Simulation summary

| formula | symmetry | case | observed | functional | remark | result |
|---|---|---|---|---|---|---|
| tetragonal Cu2CeSi2 | I4/mmm, No. 139 | - | volume 16.59 Å³/atom (198 K, diffraction) | r2SCAN+D4 | - | atomic volume 16.2 A^3/atom |
| SbO2 | Pna21 | - | volume 12.81 Å³/atom (diffraction) | BLYP | - | atomic volume 14.2 A^3/atom |
| BiMnO3 | C2/c | - | BiMnO3 (monoclinic perovskite, C2): ordered moment 3.2 μB (for Mn, 20 K, neutron powder diffraction) | PBEsol | - | spin magnetic moment μS on the manganese atom 3.36 μ_B |
| Cs2CuNbSe4 | Fddd | - | volume 33.39 Å³/atom (293 K, diffraction) | BEEF-vdW | - | atomic volume 36.6 A^3/atom |
| TiAl3-type Pt3V | - | - | saturation moment per atom 0.025 μB (4.2 K, high-field magnetization to 150 kOe) | HSE06 | - | net magnetization 0.31 Bohr magnetons per atom |
| rhombohedral triniobium octabromide (Nb3Br8) | R-3m, No. 166 | - | - | BLYP | it relaxed far from the starting structure; the highest of several in any direction | LO(Γ) frequency 278 1/cm |
| monoclinic LuCd4O10B3 | Cm, No. 8 | - | - | r2SCAN+D3 | - | lattice parameter along the a axis 7.900 Å; lattice constant b 15.666 Å; unit-cell parameter c 3.429 Å; β 99.59 degrees |
| orthorhombic Fe4O5 | Cmcm, No. 63 | - | a = 2.896, b = 9.822, c = 12.581 Å (diffraction, on the paper's own axes) | revTPSS | - | lattice parameter along the a axis 2.818 Å; lattice constant b 9.894 Å; unit-cell parameter c 12.544 Å |
| hexagonal Co3LuB2 | P6/mmm, No. 191 | - | - | PBE0 | - | ΔEf -0.29 eV atom⁻¹ |
| α-moly disilicide | - | - | shear modulus 191 GPa, Young's modulus 407 GPa (ceramic, sintered), Poisson's ratio 0.15 (single crystal, ultrasonic pulse echo at room temperature), C11 417 GPa, C12 115 GPa (C11b, single crystal, 0 K values), C13 87.5 GPa (C11b, single crystal, 0 K values) | HSE06+D3 | - | effective isotropic shear modulus μ 226 GPa; Young's modulus of a randomly oriented polycrystal 521 GPa; polycrystalline Poisson's ratio ν 0.156; c11 480 GPa; c12 140 GPa; c13 106 GPa |
| hexagonal PbPt | - | - | formation enthalpy -0.36 eV per atom (give or take 0.034, by direct synthesis calorimetry) | MACE-MPA-0 (a learned potential that was trained on PBE), at its own relaxed structure and not DFT's | - | ΔEf -0.25 eV atom⁻¹ |
| orthorhombic ZnTm2S4 | Pnma, No. 62 | on the r2SCAN structure | band gap 3.6 eV (olivine type) | G0W0@HSE06 | 4f levels left out | calculated band gap 4.25 eV |
| A15 Nb3Pb | Pm-3n | - | a = 5.27 Å (diffraction) | AM05 | - | lattice parameter along the a axis 5.301 Å |
| skutterudite iridium triarsenide | - | - | a = 8.469 Å (skutterudite, 298 K) | r2SCAN+rVV10 | - | lattice parameter along the a axis 8.490 Å |
| cubic trizirconium tetranitride | - | on the r2SCAN structure | band gap 1.6 eV (cubic (c-Zr3N4)) | evGW0 | - | calculated band gap 1.50 eV |
| monoclinic lithium azide (LiN3) | C2/m, No. 12 | - | formation enthalpy 10.8 kJ/mol (298 K) | LAK | - | ΔEf -0.19 eV atom⁻¹ |
| B3 aluminium arsenide | - | - | zone-centre TO phonon 361 cm⁻¹ | vdW-DF3-opt2 | - | Γ-point TO mode frequency 350 1/cm |
| InAlP2 | I-42d | - | - | revPBE+D3 | - | lattice parameter along the a axis 5.644 Å; unit-cell parameter c 11.231 Å |
| layered lithium cobaltate | R-3m, No. 166 | - | volume 8.04 Å³/atom (298 K, diffraction) | optB86b-vdW | - | atomic volume 8.0 A^3/atom |
| cubic perovskite potassium niobium oxide | - | - | C44 90 GPa (cubic, high-temperature cubic phase) | vdW-DF2 | - | c33 352 GPa; c44 90.6 GPa; c66 90.6 GPa |
| NaVSi2O6 | C2/c | - | - | vdW-DF2 | in its own antiferromagnetic order | net magnetization 0.00 Bohr magnetons per atom |
| M-type hexaferrite PbFe12O19 | - | - | band gap 2.3 eV | HSE06 | - | calculated band gap 2.82 eV |
| monoclinic magnesium gallium sulfide (MgGa2S4) | C2/c, No. 15 | on the r2SCAN structure | - | PBEsol | on the structure from r²SCAN | high-frequency dielectric constant 5.76 |
| rock-salt silver(I) chloride | - | - | band gap 3.33 eV (approximate) | r2SCANh | - | calculated band gap 2.27 eV |
| rutile zinc difluoride | - | - | bulk modulus 105.15 GPa (rutile, 296 K, adiabatic, Hill average from single-crystal elastic constants, ultrasonic pulse) | PBEsol | - | bulk elastic modulus 110 GPa |
| orthorhombic strontium dihydride | - | - | volume 14.93 Å³/atom (293 K, diffraction) | r2SCAN | - | atomic volume 14.8 A^3/atom |
| gray As | R-3m | - | C33 59.1 GPa (α-As), C44 22.6 GPa (α-As), C66 50 GPa (single crystal, ultrasonic pulse echo) | PBE | - | c33 26.2 GPa; c44 30.1 GPa; c66 39.6 GPa |
| spinel mercury thiochromite | - | - | - | BEEF-vdW | without LO-TO splitting | top zone-centre optical mode 351 1/cm |
| orthorhombic trichromium dicarbide | - | - | - | vdW-DF-cx | - | c33 534 GPa; c44 245 GPa; c66 258 GPa |
| perovskite KMgF3 | Pm-3m | - | volume 12.70 Å³/atom (diffraction) | BEEF-vdW | - | atomic volume 13.8 A^3/atom |
| cubic rubidium tetrahydroborate | F-43m, No. 216 | - | - | PBEsol | - | lattice parameter along the a axis 6.853 Å |
| monoclinic osmium digermanide (OsGe2) | C2/m, No. 12 | - | - | r2SCAN | - | cohesive energy 5.35 eV atom⁻¹ |